First-principles data

| formula | space group | method | remark | result | experimental value |
|---|---|---|---|---|---|
| CsCaAs | P4/nmm | PBE | - | D_calc 3.63 g/cm^3; energy relative to competing phases -99 meV/atom; E_coh 2.73 eV per atom | - |
| YBiS3 | Pnma | HSE06+D3 | - | net magnetization 0.0 Bohr magnetons per atom | - |
| PbCoF8 | Cmmm | r²SCAN+U | - | net magnetization 0.0 Bohr magnetons per atom | - |
| ScTi5Cl12 | P1 | r²SCAN+U+rVV10 | the magnetic order is undecided | maximum local magnetic moment 1.70 μ_B; μ0M 0.03 T | - |
| PdAuSn8 | C222 | r²SCAN | - | rigidity modulus 24 GPa; elastic modulus (E) 64 GPa | - |
| Li5TmMg2Ir2 | R-3m | PBE | 4f moments left out | net magnetization 0.0 Bohr magnetons per atom | - |
| hexagonal GOS | P-3m1 | r²SCAN+rVV10 | - | net magnetization 0.0 Bohr magnetons per atom | - |
| arsenic selenide (As2Se3) | P-3m1 | diffusion Monte Carlo on cohesion (with LDA's fixed nodes, against r²SCAN+rVV10) | - | cohesive energy correction ΔE_coh from diffusion quantum Monte Carlo -0.24 eV per atom | - |
| CsNiO2 | C2/m | r²SCAN | the magnetic order is undecided | net magnetization 0.0 Bohr magnetons per atom | - |
| Rb2Eu2Po2O | I4/mmm | r²SCAN+rVV10 | the magnetic order is undecided | maximum local magnetic moment 6.73 μ_B; μ0M 0.69 T; magnitude of the spin polarisation P at the Fermi energy 100 %; E(lowest non-FM order) − E(FM) 0.0 meV per magnetic atom | - |
| Li2AgF6 | C2/m | HSE06 | - | calculated smallest direct band-gap energy Eg,dir 2.24 eV; D_calc 4.00 g/cm^3 | - |
| HfNi2Al5 | I4/mmm | r²SCAN | - | D_calc 6.26 g/cm^3; energy relative to competing phases 13 meV/atom; E_coh 4.78 eV per atom; electronic density of states at the Fermi level N(EF) 0.28 per eV per atom | - |
| Ca3LaSbTe3 | P4/nmm | HSE06 | - | calculated band gap 0.0 eV | - |
| Cs4Au6S5 | P31m | PBE | - | cell volume per atom 36 Å^3/atom | volume 32.04 Å³/atom (diffraction) |
| MgZrS2 | P3m1 | r²SCAN | - | net magnetization 0.0 Bohr magnetons per atom | - |
| LiSc2Ge | Fm-3m | BEEF-vdW | - | net magnetization 0.0 Bohr magnetons per atom | - |